DFT results

Sn3GeO8 (space group I-42m) (+2.4% biaxial strain in the (001) plane) was studied in HSE03, where its calculated band gap equals 1.95 eV. CrMoN2 (space group Pmm2) (ε_biax = -1.5% in the (001) plane, all other strains zero) was studied in PBE, where its calculated band gap equals 0.00 eV. A 2D sheet of Cr2S2Se was studied in PBE, where its calculated band gap equals 0.00 eV. In the lab, Cd0.25Zn0.75O (alloy, P63mc) shows a band gap of 2.46 eV (film, near-band-edge luminescence). Within HSE06@PBE, ordered Cd0.25Zn0.75O (space group Cm) (P1-type order, 46% pairs of dissimilar atoms) is found to have a calculated band gap of 2.01 eV. Cd2SSe (space group P-4m2) (+4.5% biaxial strain in the (001) plane) was studied in PBE0@PBE, where its calculated band gap equals 2.13 eV. Pb2ZnReO6 (space group Fm-3m) was studied in MS2, where its calculated band gap equals 0.00 eV. Within LDA, CuAu-ordered Al0.5Ga0.5As (space group P-4m2) is found to have a calculated band gap of 1.03 eV. Within vdW-DF2, VWN2 (space group P63/mmc) is found to have a calculated band gap of 0.00 eV. Experimentally, unstrained Ba2ZrTiO6 (alloy, Pm-3m) has a band gap of 3.3 eV (diffuse reflectance). Within rSCAN, Ba2ZrTiO6 (space group P4mm) (same cell size and shape as Pb2ZrTiO6) is found to have a calculated band gap of 2.93 eV. Within PBEsol, GeCSn6 (space group Cm) is found to have a calculated band gap of 0.00 eV. CsNbF6 (space group R-3) (-0.5% uniaxial strain parallel to [0001]) was studied in PBEsol, where its calculated band gap equals 5.58 eV. In the lab, unstrained Ta2O5 (phase not stated) shows a band gap of 3.9 eV. Ta2O5 (space group Pbam) (sheared by +3.6% between the [100] and [010] axes) was studied in HSE06@PBE, where its calculated band gap equals 4.80 eV. Experimentally, unstrained GaP0.5As0.5 (alloy, F-43m) has a band gap of 2.0 eV (300 K). Within RPBE, CuAu-ordered GaP0.5As0.5 (ε_biax = +1% in the (001) plane, all other strains zero) is found to have a calculated band gap of 0.79 eV. Within PBE0, ordered In0.25Sc0.75N (space group Cmmm) is found to have a calculated band gap of 2.58 eV. Cu2NiSn (space group Pm) (+1.5% shear strain between [001] and [010]) was studied in LDA, where its calculated band gap equals 0.00 eV. In experiments on GaAlO3 (alloy, R-3c), the band gap is 6.45 eV (film, XPS energy-loss onset). GaAlO3 (space group R32) (+2% biaxial strain in the (0001) plane) was studied in HSE06@PBE, where its calculated band gap equals 5.37 eV.